Calculated properties

formula, space group, case, method, remark, result, experimental value
CoCd3O4, Pmmm, -, hybrid DFT (HSE06), -, max. atomic spin moment ms 2.710 μB, -
nickel metasilicate, R-3, uniaxially strained by -0.75% along [0001], hybrid DFT (HSE06), -, max. atomic spin moment ms 1.738 μB; strain energy per atom 0.542 meV/atom; uniaxial normal stress (compression negative) -2.664 GPa, -
copper(II) metasilicate, Pmma, uniaxially strained by -3% along [010], rMS-RPBEl, not the ground state, max. atomic spin moment ms 0.690 μB, -
BaIrPdO6, P312, (0001)-plane biaxial strain: -2.4%, LAK, -, max. atomic spin moment ms 1.599 μB, -
FeC2N2S2, C2/m, uniaxially strained by -1.5% along [100], DFT (r2SCAN), not the ground state, max. atomic spin moment ms 3.384 μB, "unstrained FeC2N2S2 (C2/m): ordered moment 4.95 μB (for Fe, 10 K, neutron powder diffraction)"
RuCoPbO6, P312, at 2 GPa, HSEsol, -, max. atomic spin moment ms 1.736 μB, -
stannite-type Cu2CoGeSe4, -, lattice fixed to that of Cu2CoSnSe4, DFT (r2SCAN), -, max. atomic spin moment ms 2.176 μB, -
NiZnSn2O6, R3, -, AM05, -, max. atomic spin moment ms 1.554 μB, -